Simulation summary

beta-cristobalite silica in #122 was studied in PBEsol, where its volume equals 15.4 Å³/atom. When SiO2 (P3221) is measured, the volume is 12.58 Å³/atom (298 K, diffraction).
Within vdW-DF-cx, SnAgY2 in #225 is found to have an elastic constant C44 of 42.59 GPa, a Poisson's ratio (Hill average) of 0.334, a longitudinal speed of sound in a polycrystal of 4.029 km/s, a transverse speed of sound in a polycrystal of 2.014 km/s and an elastic Debye temperature of 232.0 K.
Bi3Al5Se3 in #25 was studied in PBEsol, where its formation energy equals -0.25 eV/atom.
Cu2LuLaO2Se2 in #99 (under uniaxial strain of -2.4% in the [100] direction, other dimensions fixed) was studied in r²SCAN, where its energy relative to the unstrained cell equals 5.689 meV/atom and its uniaxial stress, positive in tension equals -4.558 GPa.
Within r²SCAN, Ga3Sr3Ge2SbO14 in #150 is found to have a calculated smallest direct gap of 4.028 eV.
Ti2GaN in R-3m was studied in PBEsol+DMFT, where its largest lasting moment of a d shell in the paramagnet equals 0.062 μB, its largest instantaneous moment of a d shell equals 1.548 μB and its mass enhancement of the quasiparticles equals 1.192.
Within optB88-vdW, SnIn in #123 (at 1 gigapascals) is found to have a density of states within about 0.2 eV of the Fermi level of 0.545 states/eV per atom and a mean Fermi velocity of 10.59 10⁵ m/s.
Pd4Se in #114 (biaxially strained by -3% in the (001) plane) was studied in r²SCAN, where its density of states within about 0.2 eV of the Fermi level equals 0.455 states/eV per atom, its energy relative to the unstrained cell equals 11.24 meV/atom and its mean in-plane stress, positive in tension equals -3.472 GPa.